Simulation summary

## Sb4As2PNF2 [No. 8]
revPBE+D3(BJ) results
volume: 20.1 Å³ per atom

## Li16TaNbP8O [No. 146]
MACE-MPA-0 (machine-learned potential) results
volume: 16.0 Å³ per atom

## Rb4PCl [No. 31]
PET-OMat-S (machine-learned potential) results
volume: 42.9 Å³ per atom

## KAlGeO4 [No. 173]
MACE-MPA-0 (machine-learned potential) results
volume: 16.1 Å³ per atom

## ScGa3O6 [R3]
SevenNet-l3i5 (machine-learned potential) results
volume: 10.5 Å³ per atom

## Zn2SnGeO6 [No. 146]
DFT (PBE) results
volume: 11.1 Å³ per atom

## MgAl2 [No. 63]
DFT (PBE) results
volume: 18.3 Å³ per atom

## SiO2 [No. 33]
MACE-MPA-0 (machine-learned potential) results
volume: 15.7 Å³ per atom
expt.: SiO2 (P3121): volume 12.62 Å³/atom (diffraction)

## CuAu-type NiPt
EAM (force field) results
volume: 12.6 Å³ per atom

## Ni2Ge [No. 62]
SevenNet-0 (machine-learned potential) results
volume: 11.9 Å³ per atom

## FeCu [No. 123]
DFT (PBE) results
volume: 12.0 Å³ per atom

## FeCoNi2 [No. 47]
MACE-MPA-0 (machine-learned potential) results
volume: 11.2 Å³ per atom